DFT results

We ran hybrid DFT (HSE06) on the (11-20) facet of Ir3Co (#166) (8.0 Å slab) and found that its theoretical E_gap is 0.0 eV.

When the (010) facet of Tl3Cd2I7 (#55) (7.4 Å slab) is calculated with hybrid DFT (HSE06), the theoretical E_gap is 3.1 eV.

When SiTe (#36) is calculated with HISS+SOC, the theoretical E_gap is 1.2 eV. In experiments on SiTe (amorphous), the optical gap is 1.24 eV (mobility edge to mobility edge transition, pump-probe reflectivity).

When HfIrCoAl (#216) is calculated with vdW-DF-cx, the theoretical E_gap is 0.0 eV.

We ran hybrid DFT (HSE06) on the (010) surface of Co2V2O7 (C2/m) (4.2 Å film) and found that its theoretical E_gap is 3.5 eV.

We ran vdW-DF-C09 on PtNi2Cu3 (#8) and found that its theoretical E_gap is 0.0 eV.

When the (100) surface of HfIrGe (Pnma) (12.9 Å film) is calculated with BEEF-vdW, the theoretical E_gap is 0.0 eV. In experiments on bulk HfIrGe (Pnma), the band gap is 0 eV (a metal, no gap).

When the (010) facet of CuAlSeTe (#9) (16.3 Å slab) is calculated with BLYP, the theoretical E_gap is 1.4 eV.

When the (111) surface of YbIn3 (Pm-3m) (5.3 Å film) is calculated with HISS, the theoretical E_gap is 0.0 eV.

We ran hybrid DFT (HSE06) on KLiTe (#129) and found that its theoretical E_gap is 3.3 eV.

We ran HSE12 on the (010) facet of Al5NP3As (#44) (5.7 Å slab) and found that its theoretical E_gap is 0.6 eV.

When Li4TaNbV2S8 (#44) is calculated with BLYP, the theoretical E_gap is 0.2 eV.